Calculated properties

compound	space group	system	observed	functional	remark	result
HfTiNbSi6	Cm	-	-	HSE03	-	DOS near E$_F$ (about ±0.4 eV) 0.458 states/eV per atom
MgV2O4	R3m	-	MgV2O4 (tetragonally distorted spinel, I-4m2): ordered moment = 0.47 μB (for V, neutron diffraction)	HSE06 hybrid DFT	-	DOS near E$_F$ (about ±0.4 eV) 0.000 states/eV per atom; largest local spin magnetic moment μ$_{spin}$ 1.640 μ_B
trigonal Pt$_2$In$_3$	P-3m1, #164	Al at the Pt position (Al$_\text{Pt}$), 1/12 substitution	-	HSE06 hybrid DFT	-	DOS near E$_F$ (about ±0.4 eV) 0.202 states/eV per atom
tetragonal yttrium dicarbide	I4/mmm, #139	N at the C position (N$_\text{C}$), 1/16 substitution	-	HSE06 hybrid DFT	-	DOS near E$_F$ (about ±0.4 eV) 0.203 states/eV per atom
TiNb2Pt	P42/mmc	-	-	HSE06 hybrid DFT	-	DOS near E$_F$ (about ±0.4 eV) 0.545 states/eV per atom
triclinic Ca$_3$Ag$_4$Al$_7$	P-1, #2	neutral vacant Ag site (Va$_\text{Ag}$) (9-fold site), periodic cell with 28 atoms	-	HSE06 hybrid DFT	-	DOS near E$_F$ (about ±0.4 eV) 0.303 states/eV per atom
monoclinic Ba$_3$Pt$_7$Sn$_2$	C2/m, #12	neutral interstitial C atom (C$_\text{i}$), periodic cell with 36 atoms	-	TM	-	DOS near E$_F$ (about ±0.4 eV) 0.399 states/eV per atom
rhombohedral Pt$_3$GaO$_8$	R-3m, #166	Hg at the Ga position (Hg$_\text{Ga}$), 1/4 substitution	-	HSE06+D3(BJ)	-	DOS near E$_F$ (about ±0.4 eV) 0.309 states/eV per atom
LaPd2Zn2	Fmmm	-	-	r2SCAN meta-GGA	-	DOS near E$_F$ (about ±0.4 eV) 0.467 states/eV per atom
tetragonal Pd$_2$InO$_4$	I4$_1$/a, #88	neutral vacant In site (Va$_\text{In}$), periodic cell with 28 atoms	-	r2SCAN meta-GGA	-	DOS near E$_F$ (about ±0.4 eV) 0.596 states/eV per atom
trigonal TiMo$_3$Se$_2$Te$_6$	P3m1, #156	neutral vacant Se site (Va$_\text{Se}$) (next to 3 Ti), periodic cell with 36 atoms	-	HSE06 hybrid DFT	doubtful: a reported test of magnetic order or of stability may not show what is said of it	DOS near E$_F$ (about ±0.4 eV) 0.104 states/eV per atom
triclinic Pd$_{13}$Sn$_2$	P-1, #2	neutral vacant Sn site (Va$_\text{Sn}$), periodic cell with 30 atoms	-	r2SCAN meta-GGA	-	DOS near E$_F$ (about ±0.4 eV) 1.151 states/eV per atom
tetragonal MgZnGa$_6$	P4/mmm, #123	neutral interstitial H atom (H$_\text{i}$), periodic cell with 32 atoms	-	AM05	-	DOS near E$_F$ (about ±0.4 eV) 0.346 states/eV per atom
α-iron(II) molybdate	-	Al at the Fe position (Al$_\text{Fe}$) (site 1 of 2), 1/4 substitution	-	r2SCAN meta-GGA	-	DOS near E$_F$ (about ±0.4 eV) 0.243 states/eV per atom; DOS spin polarization near E$_F$ -96.75 %; total spin moment per cell 11 μ_B; largest local spin magnetic moment μ$_{spin}$ 3.540 μ_B
hexagonal Pt$_2$Zn$_3$Ge$_2$	P6$_3$/mmc, #194	In at the Zn position (In$_\text{Zn}$) (9-fold site), 1/18 substitution	-	OFR2	-	DOS near E$_F$ (about ±0.4 eV) 0.286 states/eV per atom
trigonal Cu$_2$Al$_3$	P-3m1, #164	Rh at the Al position (Rh$_\text{Al}$) (6-fold site), 1/18 substitution	-	DFT (PBEsol)	-	DOS near E$_F$ (about ±0.4 eV) 0.258 states/eV per atom
tetragonal Pt$_2$NiCu$_3$	I4$_1$/amd, #141	-	-	HSE06 hybrid DFT	-	DOS near E$_F$ (about ±0.4 eV) 0.451 states/eV per atom
rhombohedral Ti$_2$WCo$_9$	R3m, #160	-	-	DFT (PBEsol)	-	DOS near E$_F$ (about ±0.4 eV) 1.270 states/eV per atom
CaLaPt2Ni6B2	P6/mmm	-	-	BLYP	doubtful: the average over energy may be far from the value at the Fermi level itself, and can even change the other way	DOS near E$_F$ (about ±0.4 eV) 0.414 states/eV per atom
tetragonal NbPd$_9$Ag$_2$	P4/mmm, #123	neutral antisite Pd on the Ag sublattice (Pd$_\text{Ag}$), periodic cell with 24 atoms	-	HISS	-	DOS near E$_F$ (about ±0.4 eV) 0.463 states/eV per atom
La2Pd4As3Te	P-4m2	Bi substituting for As (4-fold site), 8.33% Bi	-	HSEsol	-	DOS near E$_F$ (about ±0.4 eV) 0.353 states/eV per atom
orthorhombic Ag$_4$Al$_3$	Immm, #71	neutral vacant Ag site (Va$_\text{Ag}$) (next to 6 Ag and 6 Al), periodic cell with 35 atoms	-	r2SCAN meta-GGA	-	DOS near E$_F$ (about ±0.4 eV) 0.273 states/eV per atom
tetragonal RuSn$_2$	I4/mcm, #140	Au at the Ru position (Au$_\text{Ru}$), 1/8 substitution	-	DFT-LDA	-	DOS near E$_F$ (about ±0.4 eV) 0.565 states/eV per atom
trigonal silver antimony telluride (AgSbTe$_2$)	P-3m1, #164	neutral antisite Ag on the Sb sublattice (Ag$_\text{Sb}$) (site 2 of 2), periodic cell with 36 atoms	-	DFT-LDA	-	DOS near E$_F$ (about ±0.4 eV) 0.445 states/eV per atom